| crystal | symmetry | case | experiment | method | remark | result |
|---|---|---|---|---|---|---|
| 2H-WSe₂ | - | - | - | GFN1-xTB (tight binding) | - | lowest optical-branch frequency at the BZ center (negative for an imaginary mode) 23.69 cm-1 |
| ordered Cd₀.₅Zn₀.₅Te | P3m1, No. 156 | - | - | Stillinger-Weber (force field) | - | volume 31.0 A^3/atom |
| Al2 Cu1 Pt1 | P4mm, No. 99 | - | - | LDA | doubtful: it includes the strain energy of another functional's geometry | formation energy from the elements -0.35 eV per atom |
| GaAl5Sb6 | Pm | - | - | PBEsol | - | density 4.429 g/cm3; avg. NN distance r_NN 2.663 Å; lattice constant a 7.539 Å; unit-cell parameter b 4.361 Å; c 10.66 Å; β (conventional cell) 90.06 degrees |
| CuAu-type CuInSe₂ | - | - | CuInSe2 (I-42d): highest zone-centre phonon = 212 cm⁻¹ (unpolarised far-infrared reflectivity) | PBE+D3(BJ) | without LO-TO splitting | top zone-centre optical mode 208 cm-1 |
| Cu | Fm-3m | at 9 GPa | Cu (Fm-3m) at ambient pressure: volume = 11.81 Å³/atom (diffraction) | LDA | - | volume 10.6 A^3/atom |
| Co4 Mn3 | R3̄m, No. 166 | -3% biaxial strain in the (0001) plane | - | LDA | - | out-of-plane strain normal to (0001) 1.454 % |
| Co1 Pd1 | R3̄m, No. 166 | -0.75% biaxial strain in the (0001) plane | - | PBEsol | not the ground state | volume 12.6 A^3/atom |
| Cd1 I2 Mg3 N2 | Cmm2, No. 35 | - | - | HSE06@PBE | doubtful: the step to a band edge, which was taken from another method's bands, may not hold here | theoretical direct band gap 1.794 eV |
| Ga2SbPSe6 | - | sheet | - | HSE06 | doubtful | ionisation energy 5.60 eV |
| Al1 Zn1 | R3̄m, No. 166 | on the lattice of CdAl | - | PBE | - | lowest optical-branch frequency at the BZ center (negative for an imaginary mode) 33.71 cm-1 |
| O6 Te1 W1 | Fm3̄m, No. 225 | - | - | PBEsol | - | density 6.273 g/cm3; avg. NN distance r_NN 1.889 Å; lattice constant a 7.556 Å |